Computed values

[DFT (r2SCAN)] Tm3Co2Si3 in Cmcm: mean atomic volume = 17.4 Å3/atom
[DFT (r2SCAN)] InGa7N8 in Cm: mean atomic volume = 11.9 Å3/atom
[hybrid DFT (HSE06)] CsCuO in Cmcm: mean atomic volume = 27.0 Å3/atom; vs lab value: volume = 25.60 Å³/atom (diffraction)
[DFT (r2SCAN)] Li2CuGa3 in P3m1: mean atomic volume = 14.2 Å3/atom
[DFT (r2SCAN)] SrZn in Pnma: mean atomic volume = 31.4 Å3/atom
[r2SCAN+rVV10] PdVTe5 in Cmcm, no spin: mean atomic volume = 26.7 Å3/atom
[DFT (r2SCAN)] potassium thioarsenite in P213: mean atomic volume = 29.6 Å3/atom
[hybrid DFT (HSE06)] Nb2O2(Se2O5)(SeO3)2 in Pc: mean atomic volume = 14.9 Å3/atom
[DFT-PBEsol] Ca7Mg(O2)8 in P1: mean atomic volume = 11.9 Å3/atom
[DFT (r2SCAN)] CsGaS3 in P21/c: mean atomic volume = 29.9 Å3/atom
[DFT (r2SCAN)] ScZrOs2 in Fm-3m: mean atomic volume = 16.9 Å3/atom
[DFT (r2SCAN)] MnFe3Al2 in Cmmm: mean atomic volume = 12.7 Å3/atom